r2SCAN+U run on rhombohedral MgMoF₆ [R3̄] finished: magnetic polarization J = 0.22 T
r2SCAN+U run on CrSi4O10 [P-1] finished: average spin moment per Cr atom including induced moments = 2 μB
HSE run on trigonal BaCa(SO₄)₂ [P3̄m1] finished: theoretical band gap = 7.2 eV
r²SCAN run on tetragonal LaPd₄Ga₂ [P4₂/mnm] finished: density of states at the Fermi level = 0.40 per eV per atom
r²SCAN run on tetragonal La₂Y₄Ge₃O₂ [I4/mmm] finished: La 5d PDOS per atom integrated over occupied states = 1.9, band center ε_5d − EF of occupied La states = -1.92 eV, La 4f PDOS per atom integrated over occupied states = 0.1, band center ε_4f − EF of occupied La states = -1.61 eV, Y 4d PDOS per atom integrated over occupied states = 1.8, band center ε_4d − EF of occupied Y states = -3.11 eV
r²SCAN run on monoclinic CsRb₃Tl₂F₆ [C2/m] finished: hole effective mass along b = 3.0 m0, mh* along c = 19 m0
r²SCAN run on SrAu3Ge [P4/nmm] finished: V/N = 22 Å³ per atom; vs observed: volume 21.61 Å³/atom (173 K, diffraction)
r²SCAN run on tetragonal BaPd₈P₄ [I4/m] finished: density of states at the Fermi level = 0.39 per eV per atom
r2SCAN+rVV10 run on orthorhombic BaCuScTeSe₂ [Cmcm] (remark: elastically unstable) finished: density = 5.64 g/cm3
r²SCAN run on tetragonal Sc₂ZrPdO [P4/mmm] finished: ρλ along the worst axis = 13.2 ×10⁻¹⁶ Ω m²
r2SCAN+rVV10 run on monoclinic MnTaTe₄ [C2/m] finished: μ_Mn = 3.92 μB, μ_Ta = 0.35 μB
r2SCAN+rVV10 run on orthorhombic Ba₂BiFeSe₅ [Pnma] finished: absolute value of eQV_zz/h at the bismuth nucleus = 356 MHz, highest zero-field quadrupole resonance frequency of the Bi nuclei = 59.3 MHz, Fe-site Vzz = -3.17 ×10²¹ V/m², asymmetry parameter η of the Fe EFG tensor = 0.55
r²SCAN run on orthorhombic Rb₃AuPb₄ [Pmmn] finished: mh* along c = 0.31 m0, hole eff. mass (a direction) = 0.49 m0
r2SCAN+rVV10 run on monoclinic CsTlNpTe₃ [P2₁/m] finished: total magnetic moment per atom = 0.0 μB per atom
r²SCAN run on orthorhombic Gd₇YO₁₂ [I2₁2₁2₁] finished: DOS effective mass md* of the conduction band = 0.39 m0, Nc at 300 K = 6.1e+18 per cm³, energy separation to the next conduction band of the same spin = 0.44 eV, separation between Ec↑ and Ec↓ = 0.19 eV, effective mass (holes) = 8.4 m0, valence-band density-of-states effective mass = 4.8 m0
r²SCAN run on Zr5Sn3N [P63/mcm] finished: mean net atomic charge of Zr from Bader analysis = 1.32 e, mean net atomic charge of Sn from Bader analysis = -1.58 e, mean net atomic charge of N from Bader analysis = -1.84 e
r²SCAN run on Sr3Os2O10 [C2/m] finished: Os 5d PDOS per atom integrated over occupied states = 4.8, occupied Os 5d band center relative to the valence band maximum = -6.18 eV, O 2p PDOS per atom integrated over occupied states = 4.9, occupied O 2p band center relative to the valence band maximum = -3.20 eV
r²SCAN run on Li3SrOsN3 [R-3] finished: Os 5d PDOS per atom integrated over occupied states = 6.0, occupied Os 5d band center relative to the valence band maximum = -5.60 eV, N 2p PDOS per atom integrated over occupied states = 4.5, occupied N 2p band center relative to the valence band maximum = -4.52 eV
r²SCAN run on tetragonal BaPtZnGe₂ [I4̄m2] finished: V/N = 22 Å³ per atom
r2SCAN+rVV10 run on MgCdGe2As4 [I-4] finished: B0 = 63 GPa
r²SCAN run on cubic MgPdCuIn [F4̄3m] finished: colour parameter L* = 70, a* = 37, b* = -6, CIELAB chroma C* = 38
r²SCAN run on tetragonal Ca₈Al [I4/mmm] finished: mean net atomic charge of Ca from Bader analysis = 0.37 e, mean net atomic charge of Al from Bader analysis = -2.93 e
r²SCAN run on cubic Fr₃Pb₄F₁₂ [Im3̄m] finished: DOS at EF with SOC = 0.15 per eV per atom
r2SCAN+U run on triclinic MgMnF₅ [P1̄] finished: E_above_hull = 34 meV/atom, density = 3.33 g/cm3